DFT results

Formula & Space group & Case & Functional & Remark & Result & experiment \\
\hline
lanthanum copper oxyselenide (LaCuOSe) & P4/nmm & biaxially strained by +2% in the (001) plane, cell otherwise fixed & PET-OMAD-S (machine-learned potential) & - & energy difference ΔE with respect to the unstrained lattice 8.224 meV/atom; average in-plane stress (σ$_{xx}$ + σ$_{yy}$)/2 (tensile > 0) 3.676 GPa & - \\
Heusler Co$_2$GaMn & Fm-3m & - & TPSS & - & theoretical energy band gap 0.00 eV & band gap 0 eV (a metal, no gap) \\
MgGeN2 & P3m1 & +4.5% shear strain between [1-100] and [0001] & PET-MAD-S 1.6+D3(BJ) (machine-learned potential) & without LO-TO splitting & highest Γ-point phonon frequency 857 cm⁻¹ & - \\
Fe$_2$Ga & Cmmm & at p = 3 GPa & PBEsol & - & lattice constant a 4.019 Å; b-axis length 6.969 Å; lattice parameter c 2.490 Å; theoretical density 8.637 g/cc; ⟨d$_{NN}$⟩ 2.377 Å; min. Ga–1NN distance 2.490 Å & - \\
Ge$_2$STe & R3m & (10-10) plane strained biaxially by +1.5% & PBE & - & volume per atom 24.9 Å^3/atom & - \\
GaLiSSe & - & ultrathin sheet & BLYP & - & theoretical smallest valence-to-conduction band gap at the same k-point 0.755 eV & - \\
AlN$_5$Y$_4$ & C2/m & - & MACE-MPA-0 (machine-learned potential) & - & volume per atom 13.6 Å^3/atom & - \\
baddeleyite-type TiO2 & P21/c & - & PET-OMat-S (machine-learned potential) & - & volume per atom 10.0 Å^3/atom & volume 8.68 Å³/atom (diffraction) \\
calcium hydride iodide (CaHI) & - & ultrathin sheet, lattice parameters set to CaHBr values & PBE & - & average electron effective mass 0.62 m₀ & - \\
LaO$_6$Pb$_2$Ta & C2/m & (001) plane strained biaxially by -1.2% & r2SCAN & - & lattice constant a 9.950 Å; b-axis length 5.833 Å; lattice parameter c 6.320 Å; theoretical density 8.930 g/cc; ⟨d$_{NN}$⟩ 2.120 Å; min. Ta–1NN distance 1.968 Å & - \\
KLiBrI & R3m & at 1.5 GPa & PBE & - & lattice constant a 4.312 Å; lattice parameter c 22.25 Å; theoretical density 3.517 g/cc; ⟨d$_{NN}$⟩ 2.985 Å; mean Li-site bond distance (CN = 6) 2.922 Å & - \\
Co$_2$InSb & P2$_1$ & at p = 4 GPa & PW91 & - & theoretical energy band gap 0.00 eV & - \\
cubic double perovskite strontium chromium rhenium oxide & - & (001) plane strained biaxially by +0.5% & PBE & doubtful & net spin moment 0.10 μB/atom & Sr2CrReO6 (Fm-3m): saturation moment per atom 0.129 μB (film, magnetometry) \\
arsenic telluride (As$_2$Te$_3$) & - & ultrathin sheet, in-plane ε$_{xx}$ = ε$_{yy}$ = +1.2% & r2SCAN & - & ionization energy 4.95 eV & - \\
CN$_8$Si$_5$ & I-4 & - & PET-OMat-S+D3(BJ) (machine-learned potential) & - & elastic modulus C$_{44}$ 226.8 GPa; Poisson's ratio ν$_H$ in the Hill approximation 0.234; empirically predicted hardness H$_V$ 26.71 GPa; longitudinal sound velocity v$_l$ (polycrystalline) 12.03 km s⁻¹; v$_t$ (polycrystal) 7.086 km s⁻¹; θ$_D$ from elastic constants 1128 K & - \\
ZrTa2TiSi4 & Pmmm & at 1.5 GPa & PBEsol & - & first-shell Ta bond distance (max.) 3.013 Å; volume strain ε$_V$ -0.944 % & - \\
titanium tetrabromide (TiBr$_4$) & C2/c & (001) plane strained biaxially by -2.4% & LDA & - & theoretical smallest valence-to-conduction band gap at the same k-point 1.617 eV & - \\
Mn$_2$Si$_5$ & P4/mmm & - & PBE & - & theoretical energy band gap 0.00 eV & - \\
PbZnS2 & P-6m2 & - & rev-vdW-DF2 & doubtful & average electron effective mass 0.22 m₀ & - \\
Ge$_2$NiRu & Pmn2$_1$ & at p = 5 GPa & r2SCAN & - & lattice constant a 3.127 Å; b-axis length 5.561 Å; lattice parameter c 6.316 Å; theoretical density 9.225 g/cc; ⟨d$_{NN}$⟩ 2.387 Å; min. Ni–1NN distance 2.398 Å & - \\
MoS$_2$Se$_2$W & P-6m2 & - & PBE+D3(BJ) & - & volume per atom 18.5 Å^3/atom & - \\
ZrMoN2 & P-6m2 & - & PET-MAD-S 1.6 (machine-learned potential) & - & G$_{VRH}$ 144.8 GPa; Young's modulus (Voigt–Reuss–Hill average) 363.2 GPa; elastic modulus C$_{11}$ 437.6 GPa; elastic modulus C$_{12}$ 179.8 GPa; elastic modulus C$_{13}$ 120.6 GPa; elastic modulus C$_{33}$ 499.8 GPa & - \\
iron monosilicide (FeSi) & P2$_1$3 & lattice parameters set to RuSi values & PBE & - & frequency of the lowest Γ-point optical mode (negative values denote imaginary frequencies) 149.7 cm⁻¹ & - \\
antimony trisulfide (Sb$_2$S$_3$) & R-3m & - & PBE+D3(BJ) & - & lattice constant a 3.879 Å; lattice parameter c 27.18 Å; theoretical density 4.780 g/cc; ⟨d$_{NN}$⟩ 2.705 Å; min. Sb–1NN distance 2.664 Å; first-shell Sb bond distance (max.) 2.868 Å & Sb2S3 (orthorhombic, Pnma): density 4.64 g/cm³ \\